DFT results

crystal, symmetry, system, theory, remark, average volume per atom [A^3/atom], experiment
tetragonal As₄Ge₂MgZn, "I-4, No. 82", -, HISS, -, 23, -
orthorhombic CuNiRhZr, "Pmmm, No. 47", -, MACE-MPA-0 (machine-learned potential), -, 14, -
TiMn2Ga, Fm-3m, +2.4% biaxial strain in the (001) plane, PBEsol, doubtful, 13, -
tetragonal HfNi₂Si₂, "I4/mmm, No. 139", -, PET-OMat-S (machine-learned potential), -, 14, -
MgZn2O3, P3m1, at 10 GPa, PBEsol, -, 11, -
orthorhombic Au₂HgTe₂, "Pmmn, No. 59", -, PBEsol, -, 25, -
ZrTiNi2Ge4, P4mm, at 5 GPa, MS0, -, 15, -
rhombohedral Cs₂GeH₆O₆, "R-3, No. 148", -, PBEsol, -, 12, -
hexagonal CdRb₂Sb₂Zn, "P-6m2, No. 187", -, r²SCAN, -, 36, -
trigonal AlCuSe₂, "P3m1, No. 156", -, HSE06, -, 22, AlCuSe2 (I-42d): volume 21.54 Å³/atom (diffraction)
orthorhombic Nb₂TaVW₂, "Cmmm, No. 65", -, GAM, -, 17, -
hexagonal CInTaW, "P-6m2, No. 187", -, AM05, -, 15, -